Computed values

[DFT (LDA)] PtTe2 (P-3m1): volume per atom = 24 Å3/atom; vs experimental value: volume = 24.43 Å³/atom (diffraction)
[DFT-PBEsol] LaCsS2 (R-3m), (0001) plane strained biaxially by +1%: volume per atom = 32 Å3/atom